When Hf2BiNaO6 [I-42m] is calculated with PBE, the theoretical minimum vertical band gap is 2.380 eV.

We ran GW (G0W0 from PBE) on Ga2S3 (gallium sesquisulfide) [Imm2] (under 2 GPa) and found that its theoretical minimum vertical band gap is 3.002 eV. In the lab, Ga2S3 (Cc) at ambient pressure shows a band gap of 3.2 eV.

When Ge2SbAsTe5 [P3m1] is calculated with HSE06@PBE (remark: doubtful: the step to a band edge, which was taken from another method's bands, may not hold here), the theoretical minimum vertical band gap is 0.450 eV.

We ran LDA on Sc2S2Se [I-4m2] (under 6 GPa) (remark: doubtful: the gap is so narrow that the bands may be crossed or inverted) and found that its theoretical minimum vertical band gap is 0.134 eV.

When GeBi4Te7 [P-3m1] (+3% equibiaxial strain in (0001), other strain components zero) is calculated with HSE06@PBE, the theoretical minimum vertical band gap is 0.644 eV. In the lab, unstrained GeBi4Te7 (P-3m1) shows a band gap of 0.21 eV (powder, temperature dependence of resistivity in the intrinsic region).

When a 2D form of CdI2 (cadmium(II) iodide) is calculated with PBE0@PBE, the theoretical minimum vertical band gap is 4.392 eV.

When Ag3Ca3PSb2 [P-6] (constrained to the Ca3Ag3PAs2 lattice) is calculated with HSE06, the theoretical minimum vertical band gap is 0.182 eV.

We ran PBE on corundum-type rhodium sesquioxide (under biaxial strain of +3% in the (0001) plane) and found that its theoretical minimum vertical band gap is 0.544 eV. In experiments on unstrained Rh2O3 (III, Pbca), the band gap is 1.2 eV.

We ran HSE06 on AlGa2N3 [P3m1] (P3m1 chemical order, 17% hetero-pairs) and found that its theoretical minimum vertical band gap is 3.703 eV. When AlGa2N3 (alloy, P63mc) is measured, the band gap is 4.09 eV (film, photoluminescence peak).

When ordered Ga0.5Al0.5Sb [R3m] is calculated with GLLB-SC, the theoretical minimum vertical band gap is 0.645 eV.

We ran LDA on CuBiSeO [P4/nmm] (-3% equibiaxial strain in (110), other strain components zero) and found that its theoretical minimum vertical band gap is 0.602 eV.

We ran HSE06+D3(BJ)-ATM on ordered Sc0.6Ga0.4N [I4/mmm] and found that its theoretical minimum vertical band gap is 1.312 eV.

When ordered Ga0.625Al0.375Se [P3m1] (under biaxial strain of +3% in the (0001) plane) is calculated with PBE+D2, the theoretical minimum vertical band gap is 0.560 eV.

We ran LDA on Ga8P3As5 [P2] (-2.25% uniaxial strain along [100], other dimensions held) and found that its theoretical minimum vertical band gap is 0.953 eV.

When Sn5MgO6 [P4mm] (under biaxial strain of -1.5% in the (001) plane) is calculated with LDA, the theoretical minimum vertical band gap is 1.480 eV.

When 4H-germanium carbide [P6_3mc] (under biaxial strain of -1% in the (0001) plane) is calculated with LDA, the theoretical minimum vertical band gap is 3.848 eV.